Calculated properties

When Si0.5Ge0.5 (alloy, amorphous) is measured, the optical gap is 1.43 eV (film, hydrogenated a-Si,Ge:H, about 50 at.% Ge, magnetron sputtered, Tauc plot). According to HSE06@PBE, the (0001) ordered Si0.5Ge0.5 surface (#194) (H-terminated 6.4 Å slab) has a calculated electronic band gap of 2.11 eV.
At the PBE level, the (11-20) CGePbSi surface (#160) (7.7 Å thin film) (remark: doubtful) shows an electronic density of states near the Fermi level (within about 0.2 eV) of 0.161 states/eV per atom.
As measured, NbRh (P4/mmm) has a = 2.842, c = 3.809 Å (diffraction). According to r2SCAN, NbRh (P4/mmm) has an a-axis lattice constant of 2.850 Å, a length of lattice vector c of 3.851 Å, a crystal density of 10.40 g/cm3, a mean distance to the closest neighbouring atom of 2.787 Å and a shortest interatomic distance of 2.787 Å.
According to PBEsol, ordered In0.5Ga0.5N (#8) has a cell volume per atom of 13.3 A^3/atom.
According to optB88-vdW, a platinum substitutional on silver (Pt_Ag) in AgMg (#123) (+1.5% (001) epitaxial strain, dopant fraction 1/16) (remark: doubtful: it includes the strain energy of another functional's geometry) has a substitution energy E_sub of -1.23 eV.
At the LDA level, the (110) B1 calcium telluride surface (4.5 Å thin film) shows an IP of 4.94 eV.
According to rVV10, a neutral interstitial hydrogen atom (H_i) in Ge2Sc2Te5 (#164) (36-atom supercell) has a total spin magnetic moment of the cell of 1 μ_B.
According to PBE, a neutral carbon vacancy defect (Vac_C) (site 1 of 8) in C4Si (#160) (40-atom supercell) has an avg. 1NN radial relaxation around the defect (+ outward, − inward) of 0.183 Å and a max. displacement of host atoms of 0.243 Å.